Benchmark for hcp Ag

Lattice constant a. Calculations give 2.933 Å with PBE, 2.904 Å with r²SCAN, 2.866 Å with PBEsol, 2.834 Å with LDA and 2.885 Å with PBE+D3(BJ). In the lab it is 2.93 Å (diffraction).

Lattice constant c. Calculations give 4.708 Å with PBE+D3(BJ), 4.63 Å with LDA, 4.801 Å with PBE, 4.698 Å with PBEsol and 4.753 Å with r²SCAN. In the lab it is 4.8 Å (2H) and 4.79 Å (diffraction).

Volume. Calculations give 18.02 Å³/atom with MACE-MPA-0 (machine-learned potential), 17.17 Å³/atom with optB86b-vdW, 17.27 Å³/atom with r2SCAN+SOC, 17.79 Å³/atom with HSE06, 17.87 Å³/atom with PBE, 17.47 Å³/atom with PET-MAD-S 1.6 (machine-learned potential), 16.97 Å³/atom with r2SCAN+rVV10, 16.69 Å³/atom with PBEsol, 17.25 Å³/atom with rev-vdW-DF2, 17.34 Å³/atom with r²SCAN, 17.25 Å³/atom with rSCAN, 16.07 Å³/atom with LDA, 18.2 Å³/atom with rVV10 and 17.85 Å³/atom with PET-OMat-S (machine-learned potential). Measurements give 17.81 Å³/atom (diffraction).